triclinic Zn<sub>2</sub>V<sub>9</sub>Si<sub>16</sub> (space group P1) (far pair) was studied in hybrid DFT (HSE06) (remark: doubtful: it includes the strain energy of another functional's geometry), where its defect–defect interaction energy (negative if attractive) equals 0.236 eV.

A sheet of rhombohedral NbS<sub>2</sub> (space group R-3m) (2 layers) was studied in r2SCAN+rVV10, where its electron work function equals 5.44 eV.

Within r2SCAN+D3(BJ)+SOC, the (001) face of monoclinic Pt<sub>2</sub>Mg<sub>5</sub> (space group C2/c) (3.7 Å film) (remark: doubtful) is found to have a density of electronic states g(E) within roughly 0.2 eV on either side of the Fermi level of 0.409 states/eV per atom.

Within hybrid DFT (HSE06), a neutral La interstitial in tetragonal Ga<sub>3</sub>InNi<sub>4</sub>La<sub>2</sub> (space group P-4m2) (30-atom cell, from the pure elements) (remark: doubtful: it includes the strain energy of another functional's geometry) is found to have a formation enthalpy of 2.38 eV.

The (10-10) face of hexagonal SnZnYb (space group P6<sub>3</sub>mc) (11.9 Å film) was studied in hybrid DFT (HSE06) (remark: doubtful), where its density of electronic states g(E) within roughly 0.2 eV on either side of the Fermi level equals 0.402 states/eV per atom.

Within HSEsol, the (10-11) face of rhombohedral Zr<sub>2</sub>HfAl<sub>4</sub>C<sub>6</sub> (space group R-3m) (8.6 Å film) is found to have an electron work function of 4.21 eV.

tetragonal ScAsTe (space group P4/nmm) was studied in PET-MAD-S 1.6 (machine-learned potential), where its C<sub>44</sub> equals 32.02 GPa, its Poisson's ratio from the Hill-averaged bulk and shear moduli equals 0.272, its polycrystalline longitudinal elastic wave velocity v<sub>l</sub> equals 4.348 km s⁻¹, its polycrystalline shear wave velocity equals 2.434 km s⁻¹ and its θ<sub>D</sub> from elastic constants equals 287.5 K.

Within hybrid DFT (HSE06), the (11-20) face of trigonal AlAgSe<sub>2</sub> (space group P3m1) (7.4 Å film) is found to have a theoretical minimum direct band gap of 3.087 eV. Experimentally, bulk AlAgSe2 (I-42d) has a band gap of 2.55 eV.

Within DFT (PBEsol), hexagonal Ga<sub>6</sub>Pd<sub>4</sub>Ca (space group P-6m2) is found to have a density of electronic states g(E) within roughly 0.4 eV on either side of the Fermi level of 0.359 states/eV per atom, a polycrystalline shear modulus in the Voigt-Reuss-Hill approximation of 24.39 GPa, an aggregate Young's modulus Y (VRH) of 68.23 GPa, a C<sub>11</sub> of 135.6 GPa, a C<sub>12</sub> of 96.31 GPa and a C<sub>13</sub> of 103.0 GPa.

Pt replacing Rh in tetragonal Rh<sub>2</sub>CdO<sub>4</sub> (space group I4<sub>1</sub>/amd) (1 in 8) was studied in DFT (r2SCAN), where its theoretical largest energy gap near the Fermi level equals 0.913 eV and its theoretical energy gap between occupied and unoccupied states equals 0.000 eV.

The neutral Cr vacancy in cubic GaCr<sub>4</sub>AuS<sub>8</sub> (space group F-43m) (28-atom cell) was studied in WC (remark: not the ground state), where its total spin magnetic moment of the cell equals 17.99 μB and its maximum local spin moment equals 3.013 μB.

A sheet of HfPt2S6 (space group R-3) (2 layers) was studied in HSE06+D3, where its theoretical energy band gap equals 2.39 eV.

The (100) surface of MnPt5 (space group Cmmm) (7.7 Å film) was studied in hybrid DFT (HSE06), where its theoretical energy band gap equals 0.00 eV.

The (110) surface of Mg2TaPt3 (space group P4/mmm) (8.1 Å film) was studied in HISS, where its density of electronic states g(E) within roughly 0.2 eV on either side of the Fermi level equals 0.458 states/eV per atom.

The (100) surface of Cd5SSe4 (space group I-4m2) (8.5 Å film) was studied in DFT (r2SCAN), where its specific surface energy equals 0.37 J m⁻².

Neutral Al on the Ni site in cubic AlNiCoFe (space group F-43m) (32-atom cell, from the pure elements) was studied in hybrid DFT (HSE06) (remark: doubtful: it includes the strain energy of another functional's geometry), where its formation enthalpy equals 1.60 eV.